Computed values

We ran HSE06 on ZrPbO3 (Amm2) and found that its theoretical band gap is 3.7 eV.

When w-BN (P63mc) is calculated with PBEsol, the lowest optical phonon at the zone centre (negative if imaginary) is 469.5 cm⁻¹, the mean electronic relative permittivity is 4.577, the long-wavelength refractive index (mean over directions) is 2.139 and the birefringence (extraordinary less ordinary index) is 0.037. Experiment gives BN (F-43m) an electronic permittivity of 4.5. Experiment gives BN (hexagonal layered (hBN), P63/mmc) a size of the birefringence of 0.9 (single crystal, at 250 nm, optically negative, imaging spectroscopic ellipsometry). Experiment gives BN (phase not stated) a refractive index of 2.117 (at 589 nm, 4-coordinate polymorph).

When Al5InPAs5 (Cm) is calculated with r2SCAN+D4 (remark: doubtful), the hole mass (harmonic mean over directions) is 0.290 m_e.

We ran PBEsol on TaZrSr2O6 (P4/mmm) and found that its energy of formation is -3.2 eV/atom.

We ran HSE06@PBE on kalsilite (AlKSiO4) (P63) and found that its theoretical band gap is 6.3 eV.

When Sn2ZrHfSe8 (C2) (ε_biax = -1% in the (010) plane) is calculated with PET-MAD-S 1.6+D3(BJ) (machine-learned potential), the volume is 31 Å³/atom.

When NbSi7C4Ge4 (P3m1) is calculated with PBEsol, the density is 4.447 g/cm³, the mean distance to the nearest neighbour is 2.078 Å, the lattice constant a is 3.005 Å, the lattice constant c is 29.98 Å and the mean distance from the Nb site to its 10 nearest neighbours is 2.879 Å.

When CrCuS2 (R-3m) is calculated with PBEsol+U, the largest spin moment on one atom is 2.791 μB. When CrCuS2 (R3m) is measured, the ordered moment is 2.37 μB (for Cr, by neutron diffraction).

When Pb3Zr2TiO9 (Amm2) is calculated with PBEsol, the lowest optical phonon at the zone centre (negative if imaginary) is -132.7 cm⁻¹.

When SnOS (P4/nmm) is calculated with LDA, the volume is 15 Å³/atom.

We ran AM05 on Pb5Se3Te2 (C2/m) (ε_biax = +1% in the (001) plane) and found that its theoretical band gap is 0.5 eV.

We ran r2SCAN on HfSnO4 (P-421m) and found that its energy of formation is -2.9 eV/atom.

We ran PET-MAD-S 1.6 (machine-learned potential) on NbAlPbLaO6 (F-43m) (ε_biax = -3% in the (001) plane) and found that its energy relative to the unstrained cell is 24.21 meV/atom and its mean in-plane stress, positive in tension is -11.47 GPa.

We ran PBEsol+D3(BJ) on Li6O2ClBr (P4/mmm) ([001] axis strained by +3.6%, remaining dimensions unchanged) and found that its lowest optical phonon at the zone centre (negative if imaginary) is 117.2 cm⁻¹.

We ran HSE06 on ScPO4 (I-4) and found that its theoretical smallest direct gap is 6.694 eV.

We ran LDA on TaTiHfN3 (P-3m1) (ε_biax = +0.75% in the (0001) plane) and found that its lattice constant a is 3.087 Å, its lattice constant c is 14.92 Å, its density is 12.12 g/cm³, its mean distance to the nearest neighbour is 2.159 Å, its shortest distance from Ta to its first shell of neighbours is 2.165 Å and its longest distance from Ta to its first shell of neighbours is 2.187 Å.